First-principles data

| compound | symmetry | system | method | remark | result | experiment |
|---|---|---|---|---|---|---|
| monoclinic WMoSi₄ | P2, #3 | +3% (001) biaxial strain, out-of-plane dimension fixed | LDA | doubtful: it includes the strain energy of another functional's geometry | energy relative to the unstrained cell 49.80 meV/atom | - |
| tetragonal Pb₅STe₄ | I4/mmm, #139 | - | PET-OMAD-S (machine-learned potential) | - | shear modulus (Hill average) 19.94 GPa; Young's modulus (Hill average) 51.53 GPa; elastic constant C11 68.07 GPa; elastic constant C12 48.88 GPa; elastic constant C13 5.19 GPa; elastic constant C33 117.0 GPa | - |
| monoclinic MoNbTi₂O₈ | C2/m, #12 | at a pressure of 4 GPa | optB88-vdW | - | net magnetic moment 0.17 μB/atom | - |
| NiAs-type MgS | P63/mmc | - | MACE-MPA-0 (machine-learned potential) | - | energy relative to the rocksalt structure 27.69 meV/atom | - |
| cubic KCdF3 | Pm-3m | - | HSE06@PBE | - | theoretical band gap 5.03 eV | - |
| orthorhombic SnGeSe₂ | Pmc2₁, #26 | -4.5% [100] uniaxial strain | LDA | - | energy relative to the unstrained cell 10.16 meV/atom; uniaxial stress, positive in tension -3.079 GPa | - |
| tetragonal ScTaFeCo | P4mm, #99 | - | PET-OMat-S (machine-learned potential) | - | elastic constant C44 65.45 GPa; Poisson's ratio (Hill average) 0.289; longitudinal speed of sound in a polycrystal 4.985 km/s; transverse speed of sound in a polycrystal 2.715 km/s; elastic Debye temperature 366.6 K | - |
| rhombohedral ScIn₃O₆ | R3, #146 | - | PBEsol | - | formation energy -2.14 eV/atom | - |
| K | Im-3m | - | PBE | doubtful | lattice constant a 5.283 Å; mean distance to the nearest neighbour 4.575 Å; shortest distance from K to its first shell of neighbours 4.575 Å; longest distance from K to its first shell of neighbours 4.575 Å | a = 5.344 Å (bcc, 298 K) |
| NbZrCN | P4/mmm | at 16 GPa | PBE | - | theoretical band gap 0.00 eV | - |
| tetragonal SrBaRu₂O₆ | I4̄2m, #121 | - | SevenNet-l3i5 (machine-learned potential) | - | volume 13.1 Å³/atom | - |
| monoclinic MgGeSn₂N₄ | C2, #5 | - | PBE+D3 | - | theoretical smallest direct gap 0.948 eV | - |
| monoclinic WTi₃O₈ | P2/m, #10 | [010]–[001] shear strain: +1.5% | PBEsol | - | mean distance to the nearest neighbour 1.940 Å; shortest distance from O to its first shell of neighbours 1.908 Å; longest distance from O to its first shell of neighbours 2.022 Å | - |
| rhombohedral SnSiC₂ | R3m, #160 | - | PBE | - | lattice constant a 3.348 Å; lattice constant c 16.51 Å; density 5.308 g/cm³; mean distance to the nearest neighbour 1.961 Å | - |
| stannite-type Cu₂CdSnSe₄ | - | ε_biax = +1% in the (001) plane | r2SCAN | - | volume 24.7 Å³/atom | unstrained Cu2CdSnSe4 (I-42m): volume 24.26 Å³/atom (diffraction) |
| orthorhombic Bi₂CoAlO₆ | Pmm2, #25 | -2.4% (001) biaxial strain, out-of-plane dimension fixed | rev-vdW-DF2 | not the ground state | mean distance to the nearest neighbour 1.914 Å; shortest distance from Bi to its first shell of neighbours 2.266 Å; longest distance from Bi to its first shell of neighbours 2.317 Å | - |